Calculated properties

formula & space group & system & theory & remark & result & lab value \\
\hline
AsSe$_2$ & #12 & Bi substituting for Se (Bi$_{\mathrm{Se}}$) (next to 1 Se), 1/24 substitution & r2SCAN+D3(BJ)-ATM & - & calculated largest gap near E$_F$ 0.446 eV; calculated electronic gap between occupied and empty levels 0.000 eV & - \\
Cd$_3$Se$_2$Te & #119 & - & HSE06 & - & calculated largest gap near E$_F$ 1.312 eV; calculated electronic gap between occupied and empty levels 1.312 eV & - \\
Zn$_8$S$_5$Se$_2$Te & #156 & - & HSE06 & - & calculated largest gap near E$_F$ 1.175 eV; calculated electronic gap between occupied and empty levels 1.175 eV & - \\
MgNi4O8 & R-3m & Se substituting for O (3-fold site), 1 in 16 & HSE06 & not the ground state & calculated largest gap near E$_F$ 1.532 eV; calculated electronic gap between occupied and empty levels 1.532 eV; net spin magnetic moment per cell 4 μ_B; maximum spin magnetic moment on a single atom 1.722 μ_B & - \\
Ba$_2$Sr$_2$Sb$_2$O & #139 & Si substituting for Sb (Si$_{\mathrm{Sb}}$), 1/10 substitution & PBEsol & - & calculated largest gap near E$_F$ 0.252 eV; calculated electronic gap between occupied and empty levels 0.000 eV & - \\
KTaO3 & Pm-3m & - & HLE17 & - & calculated largest gap near E$_F$ 2.286 eV; calculated electronic gap between occupied and empty levels 2.286 eV & band gap 3.5 eV (perovskite) \\
wurtzite BeO & #186 & P substituting for O (P$_{\mathrm{O}}$), with 4.17% phosphorus & r2SCAN0 & - & calculated largest gap near E$_F$ 5.694 eV; calculated electronic gap between occupied and empty levels 0.000 eV; net spin magnetic moment per cell 1 μ_B; maximum spin magnetic moment on a single atom 0.355 μ_B & undoped BeO (P63mc): band gap 10.6 eV \\
TlCu$_2$InCl$_6$ & #148 & neutral He at an interstitial site (He$_{\mathrm{i}}$), supercell of 40 atoms & MS0 & - & calculated largest gap near E$_F$ 1.485 eV; calculated electronic gap between occupied and empty levels 1.485 eV & - \\
Li$_2$ThAs$_2$ & #164 & Te substituting for As (Te$_{\mathrm{As}}$), 1/18 substitution & PBEsol & - & calculated largest gap near E$_F$ 0.994 eV; calculated electronic gap between occupied and empty levels 0.000 eV & - \\
ZnRhF$_6$ & #148 & - & HSE06 & doubtful & calculated largest gap near E$_F$ 2.184 eV & - \\
CdAl$_2$SnO$_6$ & #164 & neutral O vacancy (V$_{\mathrm{O}}$) (next to 3 Al), supercell of 30 atoms & LAK & - & calculated largest gap near E$_F$ 0.283 eV; calculated electronic gap between occupied and empty levels 0.283 eV & - \\
Cu$_2$Al$_2$S$_3$Se & #5 & Mn substituting for Cu (Mn$_{\mathrm{Cu}}$), 1/8 substitution & HSE06 & doubtful: the cell isn't fully relaxed & calculated largest gap near E$_F$ 2.561 eV; calculated electronic gap between occupied and empty levels 0.000 eV; net spin magnetic moment per cell 4.5 μ_B; maximum spin magnetic moment on a single atom 4.365 μ_B & - \\
wolframite-type MgWO$_4$ & #13 & P substituting for O (P$_{\mathrm{O}}$) (next to 1 W), 1/16 substitution & HISS & - & calculated largest gap near E$_F$ 2.621 eV; calculated electronic gap between occupied and empty levels 2.621 eV; net spin magnetic moment per cell 1 μ_B; maximum spin magnetic moment on a single atom 0.439 μ_B & undoped MgWO4 (P2/c): band gap 4.95 eV (77 K, excitation threshold of thermally stimulated luminescence) \\
InGa$_3$Al$_2$As$_6$ & #5 & Tl substituting for Ga (Tl$_{\mathrm{Ga}}$) (site 1 of 2), 1/12 substitution & HSE06 & - & calculated largest gap near E$_F$ 1.470 eV; calculated electronic gap between occupied and empty levels 1.470 eV & - \\
Cd$_6$SeTe$_5$ & #1 & - & vdW-DF & doubtful: the result may owe much to the strain of another method's geometry & calculated largest gap near E$_F$ 0.656 eV; calculated electronic gap between occupied and empty levels 0.656 eV & - \\
Al8P2As3Sb3 & Cm & Te substituting for Sb (site 1 of 3), 1 in 12 & HSE06 & - & calculated largest gap near E$_F$ 1.473 eV; calculated electronic gap between occupied and empty levels 0.000 eV & - \\
layered LiNbO$_2$ & - & - & RS-DDH & - & calculated largest gap near E$_F$ 2.430 eV; calculated electronic gap between occupied and empty levels 2.430 eV & - \\
geikielite (MgTiO$_3$) & - & Fe substituting for Ti (Fe$_{\mathrm{Ti}}$), 1/8 substitution & B1WC & doubtful & calculated largest gap near E$_F$ 2.587 eV & undoped MgTiO3 (R-3): band gap 3.7 eV (298 K) \\
pseudobrookite-type MgTi$_2$O$_5$ & - & Co substituting for Ti (Co$_{\mathrm{Ti}}$), 1/12 substitution & PBEsol & doubtful & calculated largest gap near E$_F$ 0.628 eV & undoped MgTi2O5 (pseudobrookite, Cmcm): band gap 3.4 eV \\
Rb$_2$CdZn$_2$S$_4$ & #12 & - & DD-r2SCANH & - & calculated largest gap near E$_F$ 3.803 eV; calculated electronic gap between occupied and empty levels 3.803 eV & - \\
HgZn$_2$SSe$_2$ & #156 & neutral S-on-Se antisite (S$_{\mathrm{Se}}$) (next to 1 Hg and 3 Zn), supercell of 24 atoms & HSE06 & - & calculated largest gap near E$_F$ 0.977 eV; calculated electronic gap between occupied and empty levels 0.977 eV & - \\
cubic perovskite SrSiO$_3$ & - & La substituting for Sr (La$_{\mathrm{Sr}}$), 1/8 substitution & r2SCAN+D3(BJ)-ATM & - & calculated largest gap near E$_F$ 3.543 eV; calculated electronic gap between occupied and empty levels 0.000 eV & - \\
In$_3$GaAl$_3$P$_7$ & #160 & Sn substituting for In (Sn$_{\mathrm{In}}$) (site 1 of 3), 1/9 substitution & PBEsol & doubtful: it relaxed to a cell whose proportions differ from the given one's by over 8% & calculated largest gap near E$_F$ 1.013 eV; calculated electronic gap between occupied and empty levels 0.000 eV & - \\
cubic GaP & - & Ca substituting for Ga (Ca$_{\mathrm{Ga}}$), 1/16 substitution & LDA & - & calculated largest gap near E$_F$ 1.369 eV; calculated electronic gap between occupied and empty levels 0.000 eV & GaP (F-43m): band gap 2.25 eV (p-type) \\
1T-TiS$_2$ & - & Cr substituting for Ti (Cr$_{\mathrm{Ti}}$), 1/9 substitution & PBE0 & doubtful: the moment doesn't fit the electron count, so bands are partly filled on this k-mesh & calculated largest gap near E$_F$ 0.758 eV; calculated electronic gap between occupied and empty levels 0.000 eV; net spin magnetic moment per cell 2.75 μ_B; maximum spin magnetic moment on a single atom 2.923 μ_B & undoped TiS2 (CdI2 type, P-3m1): band gap 0.3 eV (single crystal) \\
Na$_2$HgBr$_4$ & #65 & neutral Hg-on-Na antisite (Hg$_{\mathrm{Na}}$), supercell of 28 atoms & evGW0@r2SCAN & doubtful & calculated largest gap near E$_F$ 1.603 eV & - \\
In$_7$GaSe$_5$S$_3$ & #156 & neutral Se vacancy (V$_{\mathrm{Se}}$) (site 2 of 5), supercell of 48 atoms & GW (G₀W₀@r2SCAN) & - & calculated largest gap near E$_F$ 1.366 eV; calculated electronic gap between occupied and empty levels 1.366 eV & - \\
NaLiZnO$_2$ & #156 & Mg substituting for Na (Mg$_{\mathrm{Na}}$), 1/9 substitution & r²SCAN & - & calculated largest gap near E$_F$ 2.212 eV; calculated electronic gap between occupied and empty levels 0.000 eV & - \\
In$_5$AlP$_5$As & #8 & Sb substituting for P (Sb$_{\mathrm{P}}$) (site 1 of 5), 1/15 substitution & r²SCAN & - & calculated largest gap near E$_F$ 1.079 eV; calculated electronic gap between occupied and empty levels 1.079 eV & - \\
Ga$_3$AlSb$_4$ & #20 & - & HSE06 & - & calculated largest gap near E$_F$ 1.022 eV; calculated electronic gap between occupied and empty levels 1.022 eV & - \\
Y2Sc4InN7 & R-3m & neutral Sc vacancy (site 2 of 2), 42-atom cell & HSE06 & - & calculated largest gap near E$_F$ 1.556 eV; calculated electronic gap between occupied and empty levels 0.000 eV; maximum spin magnetic moment on a single atom 0.274 μ_B & - \\
CuSO$_3$ & #12 & neutral Cu self-interstitial (Cu$_{\mathrm{i}}$), supercell of 30 atoms & rVV10 & - & calculated largest gap near E$_F$ 1.720 eV; calculated electronic gap between occupied and empty levels 0.000 eV & - \\